Computed values

crystal, space group, case, theory, remark, result, observed
hexagonal MnLiF3, "P6_322, #182", -, r2SCAN meta-GGA, not the ground state, highest spin magnetic moment among all atomic sites 4.329 μB, -
tetragonal MnAg2LiO3, "P4_2/mnm, #136", -, PBE+U, -, highest spin magnetic moment among all atomic sites 3.830 μB, -
rhombohedral CrAgTe2, "R3m, #160", -, PBE0, -, highest spin magnetic moment among all atomic sites 3.305 μB, -
monoclinic NiAu14Ca6Ge7, "Pm, #6", -, DFT (PBE), -, highest spin magnetic moment among all atomic sites 0.000 μB, -
rutile NiF2, -, +1.6% equibiaxial strain in (001), r2SCAN meta-GGA, -, highest spin magnetic moment among all atomic sites 1.708 μB; E(ε) − E(0) 3.139 meV per atom; avg. in-plane stress (+ = tension) 2.803 GPa, "unstrained NiF2 (P42/mnm): ordered moment 1.99 μB (for Ni, at a low temperature)"
monoclinic Mn5Sn2Li5O12, "C2, #5", -, r2SCAN meta-GGA, -, highest spin magnetic moment among all atomic sites 4.510 μB, -
triclinic V6NiFe2O18, "P-1, #2", -, PBE+U, -, highest spin magnetic moment among all atomic sites 3.720 μB, -
spinel Ni2CoO4, "Fd-3m, #227", -, r2SCAN meta-GGA, -, highest spin magnetic moment among all atomic sites 0.000 μB, -
antiperovskite RhFe3N, -, -, HSEsol, -, highest spin magnetic moment among all atomic sites 3.117 μB, -
α-VNaO2, -, -1.5% equibiaxial strain in (001), DFT (PBE), not the ground state, highest spin magnetic moment among all atomic sites 1.450 μB, "unstrained VNaO2 (C2/m): ordered moment 0.98 μB (powder, for V)"
hexagonal SnMnZr, "P-62m, #189", -, DFT (PBE), -, highest spin magnetic moment among all atomic sites 3.240 μB, -
rhombohedral SbFeO3, "R3m, #160", -, vdW-DF-C09, not the ground state, highest spin magnetic moment among all atomic sites 2.938 μB, -
TaVSe5, I4mm, at 1 GPa, vdW-DF-cx, doubtful, highest spin magnetic moment among all atomic sites 0.225 μB, -
orthorhombic MnIn3V2O9, "Ama2, #40", -, r2SCAN meta-GGA, -, highest spin magnetic moment among all atomic sites 4.410 μB, -
KPtCoF5, Imma, -, PBE+U, -, highest spin magnetic moment among all atomic sites 2.770 μB, -
ilmenite-type SnMnO3, "R-3, #148", under 9 GPa pressure, PBEsol+U, -, highest spin magnetic moment among all atomic sites 4.607 μB, -
rhombohedral Nb3VPt4O13, "R3m, #160", -, PBE+U, -, highest spin magnetic moment among all atomic sites 0.220 μB, -
Cr3NbO7, P-1, -, r2SCAN meta-GGA, -, highest spin magnetic moment among all atomic sites 3.010 μB, -
MnI2, P-3m1, at 4 GPa, HSE06 hybrid DFT, not the ground state, highest spin magnetic moment among all atomic sites 4.489 μB, "MnI2 (hexagonal, P-3m1) at ambient pressure: ordered moment 4.6 μB (for Mn, neutron diffraction)"
rhombohedral Pb4Ni3SrO12, "R3, #146", -, PBE+U, -, highest spin magnetic moment among all atomic sites 1.770 μB, -
double perovskite WNiSr2O6, "I4/m, #87", -, r2SCAN meta-GGA, -, highest spin magnetic moment among all atomic sites 1.690 μB, "ordered moment 1.9 μB (tetragonal B-site ordered double perovskite, for Ni, 1.5 K, neutron powder diffraction)"
rhombohedral ZnCoO3, "R-3, #148", "+1% uniaxial deformation along [0001], cell otherwise fixed", DFT (PBEsol), -, "highest spin magnetic moment among all atomic sites 0.659 μB; E(ε) − E(0) 0.358 meV per atom; uniaxial stress (+ tensile, − compressive) 2.455 GPa", -
cubic MnNaH3, "Pm-3m, #221", -, PW91, not the ground state, highest spin magnetic moment among all atomic sites 3.773 μB, -
tetragonal CrAuSr2O4, "P4/mmm, #123", -, DFT (PBE), not the ground state, highest spin magnetic moment among all atomic sites 3.028 μB, -